Calculated properties

Formula	Space group	Theory	Volume [Å³/atom]	expt.
Ir7Ga	Fm-3m	PBEsol	14.0	-
Ce2SeS	P4/mmm, No. 123	r2SCAN	26.0	-
CaHg$_{16}$Be$_{15}$Te$_{32}$	No. 82	HSEsol	27.8	-
CsSnS$_{3}$	No. 2	r2SCAN+rVV10	30.2	-
Zr3Zn	I4/mmm	PBEsol	19.8	-
VFe$_{6}$Ge	No. 123	r2SCAN	12.0	-
Sc$_{3}$As$_{2}$Te	No. 139	r2SCAN	22.1	-
In18VMo2O36	P1	r2SCAN	12.3	-
Mg$_{2}$HfTa$_{3}$N$_{6}$	No. 193	r2SCAN	10.5	-
BaAg$_{2}$GeTe$_{4}$	No. 23	r2SCAN	33.2	-
Hf$_{3}$Zr$_{2}$Si$_{4}$	No. 14	r2SCAN	18.0	-
Na2AgSb	Cmcm	r2SCAN	26.2	volume 26.50 Å³/atom (diffraction)